PBEsol, with the gap widened to HSE06's run on LiBe2AlTe4 (I-4), carriers: holes finished: electronic part of the relative permittivity after widening the bandgap to that of HSE06 = 6.4, static dielectric constant with the band gap corrected to the HSE06 value = 8.1
r²SCAN run on RbGeF3 (P2_1/m) finished: volume per atom = 19.8 Å3/atom
r²SCAN run on LaMgTl (P-62m) finished: crystal density = 7.10 g/cm3, energy relative to the most stable decomposition products = -58 meV per atom, cohesion energy = 3.06 eV per atom, Fermi-level density of states = 0.08 per eV per atom
HSE06+D3 run on CsGe2Br5 (P2_1/m) finished: calculated smallest valence-to-conduction band separation at the same k-point = 2.73 eV, crystal density = 4.26 g/cm3, energy relative to the most stable decomposition products = 13 meV per atom
r2SCAN+rVV10 run on RbAu3S2 (P-3m1) finished: hole effective mass in the heaviest direction = 1.17 mₑ, VB1–VB2 splitting at the VBM = 0.00 eV, smallest splitting between the lowest and next conduction bands near the conduction band minimum = 0.93 eV, minimum VB1–VB2 splitting over states near the VBM = 0.00 eV
PBEsol, at 300 K with vibrations run on BaC6 (R-3m) finished: PBEsol volume at 300 K including vibrational effects = 12.16 Å3/atom
r2SCAN+rVV10 run on Ti2Ga4Te (P4/nmm) finished: volume per atom = 17.0 Å3/atom
r2SCAN+rVV10 run on BaPt (Cmcm) finished: volume per atom = 28.9 Å3/atom [expt.: BaPt (P63/mmc): volume 30.01 Å³/atom (293 K, diffraction)]
r²SCAN run on Ac2IrTl4In4 (I4/mmm) finished: volume per atom = 27.9 Å3/atom
HSE06, on the structure from r2SCAN run on CsC2O2 (C2/m) finished: electronic contribution to the relative permittivity at the HSE06 level = 2.61
HSE06 run on Si(OH)F3 (Pc) finished: calculated energy band gap = 9.63 eV
GGA-PBEsol run on SrWN3 (P1) finished: volume per atom = 14.1 Å3/atom
PBE+D3 run on TaNbO5 (Pmn2_1) finished: net magnetization = 0.00 μ_B/atom
r²SCAN run on KNa4(CN2)2(N3) (C2/m) finished: volume per atom = 13.5 Å3/atom
PET-MAD scaled to r2SCAN, in a cluster expansion on structures that the potential relaxed and DFT didn't run on MgPdAl2 (Cmcm), pair: Al Mg (remark: or higher) finished: temperature at which the structure becomes fully disordered in a machine-learning potential's cluster expansion, rescaled to DFT = 4000 K
HSE06 run on CsCuTiSe3 (Cmc21) finished: calculated energy band gap = 1.18 eV